Calculations on Ba₂GaWO₆ (R3̄m, #166) with r2SCAN+U yield a ΔHf of -2.64 eV/atom.

With DFT (r2SCAN), we obtain for La₂CoC₄ (Ibam, #72) an average Bader volume per La atom of 20.6 Å3, an average Bader volume per Co atom of 12.3 Å3 and an average Bader volume per C atom of 13.1 Å3.

Calculations on the 119Sn Mössbauer parameters of Ba₂SrPd₄Sn₃ (P4̄m2, #115) with DFT (r2SCAN) yield a ⟨δ⟩ relative to CaSnO₃ or SnO₂ of 1.86 mm/s.

With DFT (r2SCAN), we obtain for Er2SiO4S (Cmce) an effective electron mass in the a direction of 2.1 m_e, an electron effective mass along b of 2.1 m_e and an electron effective mass along [001] of 2.6 m_e.

Calculations on Sc4Ga2O (P21/m) with DFT (r2SCAN) yield an unscreened plasma energy of the conduction electrons of 1.59 eV, a smallest eigenvalue of the unscreened plasma frequency tensor of 0.98 eV, a lowest plasmon energy ħω_pl of 13.75 eV, a −ε′/ε″ (633 nm) of 0.24, a solar absorptance of an opaque sample of 47 % and a visible transmittance T_vis at a film thickness of 10 nm of 34 %.

Calculations on Zr₄Ir₃Pt (Pm, #6) with DFT (r2SCAN) yield an Im ε_inter at ħω = 0.5 eV of 67, an Im ε_inter at ħω = 0.75 eV of 45, an Im ε_inter at ħω = 1 eV of 31, an Im ε_inter at ħω = 1.25 eV of 25, an Im ε_inter at ħω = 1.5 eV of 21 and an Im ε_inter at ħω = 2 eV of 18.

Calculations on CdFe₂I₈ (C2/m, #12) with r2SCAN+U+rVV10 shifted to the HSE06 gap yield a RI (long-wavelength limit) of 2.29, a clamped-ion dielectric permittivity ε(∞) of 5.25, a refractive index at 589 nm of 2.91, a double refraction at long wavelengths of 0.171, a 589 nm birefringence of 0.557 and a photon energy at which the direct absorption coefficient reaches 1 μm⁻¹ of 2.13 eV.

Calculations on β-mercuric peroxide with r2SCAN+rVV10 yield a 5d orbital population per Hg atom (occupied states) of 9.8, an occupied Hg 5d band centre relative to the VBM of -6.42 eV, a 2p orbital population per O atom (occupied states) of 4.5 and an occupied O 2p band centre relative to the VBM of -4.62 eV.

With DFT (r2SCAN), we obtain for strontium zirconium trioxide (C2/m, #12) an electron DOS effective mass of 0.54 m_e, a 300 K effective density of conduction-band states NC of 9.8e+18 cm^-3, a CB1–CB2 separation of 0.93 eV, an effective mass of holes of 4.4 m_e, a DOS effective mass m*_DOS (holes) of 8.0 m_e and an effective density of states in the valence band at room temperature of 5.6e+20 cm^-3.

With DFT (r2SCAN), we obtain for Au6Ga2Sn (C2/m) an unscreened plasma energy of the conduction electrons of 6.83 eV, a smallest eigenvalue of the unscreened plasma frequency tensor of 5.42 eV, a lowest plasmon energy ħω_pl of 10.29 eV, a −ε′/ε″ (633 nm) of 1.0, a solar absorptance of an opaque sample of 23 % and a visible transmittance T_vis at a film thickness of 10 nm of 25 %.

Calculations on tau-Ti₃Ni₂₀B₆ with DFT (r2SCAN) yield an average Bader volume per Ti atom of 9.0 Å3, an average Bader volume per Ni atom of 10.7 Å3 and an average Bader volume per B atom of 7.2 Å3.

Calculations on Y₂MgMnO₆ (C2/m, #12) with r2SCAN+U yield an EFG Vzz (Y) of -8.78 ×10²¹ V/m², an Y-site field-gradient asymmetry parameter of 0.59, an EFG Vzz (Mg) of 0.83 ×10²¹ V/m², a Mg-site field-gradient asymmetry parameter of 0.76, a Mg NQCC (absolute value) of 3.98 MHz and a highest zero-field quadrupole resonance frequency of the Mg nuclei of 1.09 MHz.

With DFT (r2SCAN), we obtain for Ba₇Ca₂ (P6̄2m, #189) a nearest-neighbour bond length d(Ba–Ca) of 4.15 angstrom and a smallest barium–barium separation d_min of 4.32 angstrom.

With hybrid DFT (HSE06), we obtain for 2H-MoSeS (P63mc) a calculated minimum direct band gap of 1.96 eV and a bandgap calculated with spin–orbit coupling (SOC) of 1.35 eV. When MoSeS (P3m1) is measured, the band gap is 1.96 eV (film, 1 layer, 13 K, scanning tunnelling spectroscopy).

With DFT (r2SCAN), we obtain for MgHfPd6 (P4/mmm) an average Bader volume per Mg atom of 5.5 Å3, an average Bader volume per Hf atom of 12.2 Å3 and an average Bader volume per Pd atom of 17.7 Å3.

Calculations on Cu2CrTi3(PO4)6 (R3) with r2SCAN+U yield a μ_0M_s of 0.053 T and a spin polarization of the density of states at the Fermi level of 100 %.